We ran SOGGA on CaSn2Bi intermetallic (P4/mmm, tetragonal) and found that its atomic volume is 26.9 Å³/atom. When strontium calcium silver phosphide (SrCaAg2P2) (P-3m1, trigonal) is calculated with r²SCAN, the atomic volume is 22.1 Å³/atom. We ran BEEF-vdW on rhombohedral lanthanum ferrite (remark: doubtful) and found that its atomic volume is 12.0 Å³/atom. In experiments on LaFeO3 (Pnma), the volume is 12.10 Å³/atom (50 K, diffraction). When strontium platinum oxide (Sr3PtO4) (I4/mmm, tetragonal) (on the lattice of Ba3PtO4) is calculated with r²SCAN, the frequency of the lowest Γ-point optical mode (negative values denote imaginary frequencies) is -118.8 1/cm. We ran PBEsol on ZnCdSn2P2As2 (C2, monoclinic) (+1% uniaxial strain along [001]) and found that its strain energy per atom is 0.416 meV/atom and its uniaxial stress (tension positive) is 0.539 GPa. We ran PBEsol on Al2NP (Pmn21) and found that its frequency of the lowest Γ-point optical mode (negative values denote imaginary frequencies) is 82.21 1/cm. When tantalum molybdenum nitride (TaMoN) (P4/nmm, tetragonal) is calculated with r²SCAN, the DOS within ~0.2 eV of E_F is 0.255 states/eV per atom. We ran r²SCAN on Sc2AsTe (R3m, rhombohedral) and found that its DOS within ~0.2 eV of E_F is 0.557 states/eV per atom, its Fermi-surface average of v_F is 3.316 10⁵ m/s, its direction-averaged ω_p is 2.880 eV, its ab-plane unscreened plasma frequency is 3.390 eV, its c-axis unscreened plasma energy is 1.374 eV and its directionally averaged resistivity–mean free path product is 21.76 10⁻¹⁶ Ω m². We ran BEEF-vdW on Pt3Au intermetallic (P4/mmm, tetragonal) and found that its DOS within ~0.2 eV of E_F is 1.615 states/eV per atom and its Fermi-surface average of v_F is 2.893 10⁵ m/s. We ran HSE06+D3(BJ) on Sn4S6TeSe (Cm) and found that its E_form is -0.51 eV/atom. We ran r²SCAN on Mg5S4Te (I-4m2, tetragonal) (+0.75% biaxial strain in the (001) plane) (remark: without LO-TO splitting) and found that its highest optical phonon frequency at Γ is 384 1/cm. We ran r2SCAN+SOC on Y6Zn2AlIn3 intermetallic (I4mm, tetragonal) and found that its DOS within ~0.4 eV of E_F is 0.535 states/eV per atom. We ran r²SCAN on MgLa2 intermetallic (P4/mmm, tetragonal) and found that its product of resistivity and electron mean free path along the c direction is 26.18 10⁻¹⁶ Ω m². When zincblende magnesium telluride (+2.4% uniaxial strain along [110]) is calculated with HSE06, the calculated min. direct gap is 3.166 eV. Measurements on unstrained MgTe (F-43m) find a band gap of 3.6 eV. When hafnium tungsten titanium oxide (HfW2TiO8) (Imm2, orthorhombic) (on the lattice of HfZr2TiO8) is calculated with LDA, the net magnetization is 0.00 μ_B/atom. When lutetium copper oxide (Lu3CuO6) (P-1, triclinic) is calculated with HSE06, the frequency of the lowest Γ-point optical mode (negative values denote imaginary frequencies) is 88.27 1/cm. We ran r²SCAN on CsAgMgTe2 (I-4m2) (remark: without LO-TO splitting) and found that its highest optical phonon frequency at Γ is 248 1/cm. We ran AM05 on HfTaN2 (I41/amd) and found that its DOS within ~0.2 eV of E_F is 0.382 states/eV per atom. We ran TASK on Ca3SiO5 (P-43m) and found that its electron effective mass is 0.53 m_0. When Ga6N5P (P31m, trigonal) is calculated with PBEsol, the polarization-averaged long-wavelength refractive index is 2.654. We ran r2SCAN+D3(BJ) on magnesium gallium hafnium oxide (MgGa2HfO6) (R3, rhombohedral) and found that its calculated min. direct gap is 4.540 eV. We ran HSE06 on cesium hexafluoroaurate (CsAuF6) (R-3, rhombohedral) (-3% biaxial strain in the (10-10) plane) and found that its calculated min. direct gap is 4.502 eV. We ran rVV10 on Hf3S5Te (R3, rhombohedral) and found that its harmonic mean of the directional hole effective masses is 0.415 m_0, its modulus of rigidity (Hill average) is 21.70 GPa, its Young's modulus (Voigt–Reuss–Hill average) is 53.55 GPa, its elastic modulus C11 is 119.7 GPa, its elastic modulus C12 is 23.35 GPa and its elastic modulus C13 is 9.27 GPa. We ran SCAN on V2WMo intermetallic (Fm-3m, cubic) and found that its DOS within ~0.2 eV of E_F is 0.738 states/eV per atom and its Fermi-surface average of v_F is 6.094 10⁵ m/s.